Simulation summary

Within DFT (PBEsol), Ti4Co7Ge6 [Im-3m] (-1% uniaxial strain along [111]) (remark: doubtful) is found to have a D(E) averaged from about 0.4 eV below to about 0.4 eV above E<sub>F</sub> of 0.609 states/eV per atom.
Within PET-OMAD-S+D3(BJ) (machine-learned potential), MgCd<sub>2</sub>ZnS<sub>4</sub> [I-4] is found to have a volume of 22.0 Å³ per atom.
wurtzite AlN [P63mc] (-4.5% biaxial strain in the (11-20) plane, other dimensions held) was studied in PBE+D3(BJ), where its calculated minimum direct energy gap equals 5.003 eV. In the lab, unstrained AlN (wurtzite, P63mc) shows a band gap of 6.2 eV (300 K, direct).
Within MACE-MPA-0 (machine-learned potential), Fe<sub>2</sub>Co<sub>2</sub>Ni [I4mm] (remark: without LO-TO splitting) is found to have a highest Γ-point phonon frequency of 216 1/cm.
Within MACE-MPA-0 (machine-learned potential), Ca3In2As4 [Pnnm] (-3% biaxial strain in the (010) plane) is found to have a volume of 25.6 Å³ per atom.
Within DFT (PBE), ordered Ge<sub>2.5</sub>Sn<sub>0.5</sub>N<sub>4</sub> [Pm] (-0.5% isotropic strain within the (100) plane) is found to have a volume of 13.3 Å³ per atom.
Within DFT (PBE), CSi2N4 [P21/m] (remark: doubtful: it includes the strain energy of another functional's geometry) is found to have an enthalpy of formation of -0.40 eV/atom.
HfTiO4 [R-3m] was studied in DFT (PBE), where its enthalpy of formation equals -3.03 eV/atom. As measured, HfTiO4 (orthorhombic alpha-PbO2 type, disordered, Pbcn) has a formation enthalpy of -2034 kJ/mol (powder, 298 K, oxide-melt solution calorimetry with tabulated oxide enthalpies).
Within SevenNet-0 (machine-learned potential), BaZrO3 [I4/mcm] (-1% uniaxial strain along [001]) (remark: doubtful; without LO-TO splitting) is found to have a highest Γ-point phonon frequency of 787 1/cm. When unstrained BaZrO3 (cubic perovskite, Pm-3m) is measured, the highest zone-centre phonon is 516 cm⁻¹ (single crystal, infrared reflectivity with Kramers-Kronig analysis).
LiAg<sub>3</sub>Cl<sub>4</sub> [C2/m] was studied in GFN1-xTB (tight binding) (remark: doubtful: it relaxed to a cell whose proportions differ from the given one's by over 8%), where its conduction-band effective mass equals 1.07 m0.
InCuH2O2 [C2] (at 4 GPa) was studied in DFT (PBEsol), where its volume equals 10.4 Å³ per atom.
rock-salt cadmium telluride [Fm-3m] was studied in DFT (PBEsol), where its volume equals 26.8 Å³ per atom. When CdTe (F-43m) is measured, the volume is 34.01 Å³/atom (diffraction).
Ba<sub>3</sub>TaTi<sub>2</sub>O<sub>9</sub> [P4/mmm] (-3% axial strain in the [100] direction) was studied in DFT (PBE), where its unit-cell parameter c equals 12.42 Å, its mass density equals 6.890 g/cm3, its mean NN distance equals 2.158 Å, its shortest O–neighbor distance in the first coordination shell equals 1.972 Å, its d<sub>max</sub> from O to its first coordination shell equals 2.216 Å and its mean transverse normal strain equals 0.850 %.
Within PET-OMat-S (machine-learned potential), FeNi<sub>5</sub> [P-3m1] (-2.4% axial strain in the [0001] direction) is found to have a volume of 10.8 Å³ per atom.
Within DFT (PBE), ordered Sc<sub>0.5</sub>In<sub>0.5</sub>N [Cm] (-2.25% [010] uniaxial strain, lateral dimensions fixed) is found to have a uniaxial normal stress (compression negative) of -8.591 GPa.
Within DFT (PBEsol), LaBiAl<sub>2</sub>O<sub>6</sub> [P-3m1] is found to have a calculated minimum direct energy gap of 2.450 eV.